First-principles data

HfSnO4 (hafnium tin oxide) in Cmmm, no. 65, under biaxial strain of +2.4% in the (001) plane
functional: DFT-PBE
computed minimum direct energy gap: 2.006 eV

corundum-type indium(III) oxide in R-3c, no. 167, under biaxial strain of +3% in the (0001) plane
functional: PBE0@PBE
computed minimum direct energy gap: 3.128 eV
observed: unstrained In2O3 (cubic bixbyite, Ia-3): optical gap 3.75 eV

InKP2S7 in C2, no. 5, under biaxial strain of +3% in the (010) plane
functional: RPBE+D3
computed minimum direct energy gap: 2.142 eV

AlGa2BAs4 in Pm, no. 6, ε_[100] = -1.5%, uniaxial
functional: PBEsol0
computed minimum direct energy gap: 1.994 eV

CSi3O8 in R3m, no. 160
functional: DFT (r2SCAN)
computed minimum direct energy gap: 5.716 eV

indium monotelluride, two-dimensional crystal
functional: DFT-PBEsol
computed minimum direct energy gap: 1.693 eV

silica in Ima2, no. 46, under biaxial strain of +1.6% in the (001) plane
functional: DFT-PBE
computed minimum direct energy gap: 6.590 eV
observed: unstrained SiO2 (P42/mnm): optical gap 8.75 eV (single crystal, 290 K, optical absorption threshold)

hafnium tetrachloride in P2/c, no. 13, ε_[001] = +0.5%, uniaxial
functional: HSE06@PBE
computed minimum direct energy gap: 5.405 eV